crystal & space group & case & functional & result & expt. \\
\hline
Ru3O8 (ruthenium oxide) & Pmna & - & r2SCAN & formation energy -0.95 eV per atom & - \\
BeMnO2 (beryllium manganese oxide) & P41212 & - & r2SCAN+U & bulk modulus 150 GPa & - \\
FMg2N & R-3m & - & r2SCAN & formation energy -1.92 eV per atom & - \\
AlNbIrTe5 (aluminum niobium iridium telluride) & C2/m & - & r2SCAN+rVV10 & formation energy -0.33 eV per atom & - \\
NiPd11Tl4H3 (nickel palladium thallium hydride) & I-4m2 & spin-restricted & r2SCAN & density 12.75 g/cm³; cohesive energy 3.65 eV/atom; states at Fermi level 0.214 per eV per atom & - \\
Co2RuIr intermetallic & I-4m2 & - & r2SCAN & density 13.68 g/cm³; energy above competing phases 144 meV/atom; cohesive energy 5.60 eV/atom; states at Fermi level 1.14 per eV per atom & - \\
Sc8Ti10N21 (scandium titanium nitride) & C2/m & - & r2SCAN & formation energy -1.82 eV per atom & - \\
NbV3Cr4Al4 intermetallic & P-3m1 & (0001) surface plane & PBEsol & surface energy 2.46 J/m² & - \\
Mg3Sb2 (magnesium antimonide) & I41/acd & (112) surface plane & r2SCAN & surface energy 0.42 J/m² & - \\
MnTcO3 & R3c & (11-23) surface & r2SCAN & surface energy 1.43 J/m² & - \\
1T-S2Zr & - & - & r2SCAN+rVV10 & bulk modulus 37 GPa & bulk modulus = 32.7 GPa (powder, synchrotron XRD without pressure medium) \\
La2CuO4 (lanthanum copper oxide) & P21/c & - & r2SCAN+U & largest atomic moment 0.62 μB; magnetisation 0.00 T; lead of parallel spins over the best other order -0.5 meV per magnetic atom & La2CuO4 (Cmce): ordered moment = 0.5 μB (for Cu, neutron diffraction) \\